DFT results

[hybrid DFT (HSE06)] Cu2Nd4O7 (space group C2/m) (remark: with a line 85% as strong at 265 cm⁻¹): frequency of the strongest infrared line in HSE06 = 330 cm⁻¹
[hybrid DFT (HSE06)] Al2Ag2Te3Se (space group C2) (remark: with a line 89% as strong at 288 cm⁻¹): frequency of the strongest infrared line in HSE06 = 325 cm⁻¹
[HSE06+D3] orthorhombic Sb2Se3: frequency of the strongest infrared line in HSE06 = 91 cm⁻¹, strength of the strongest infrared line in HSE06 = 1039 km/mol per formula unit, strength per volume of all the infrared lines in HSE06 = 23.89 km/mol per Å³, share of the strongest infrared line in the strength of all, in HSE06 = 34 %, highest vibration at Γ, without the longitudinal shift, in HSE06 = 237 cm⁻¹; vs observed: highest zone-centre phonon = 213 cm⁻¹ (at 300 K, by Raman spectroscopy, on a single crystal)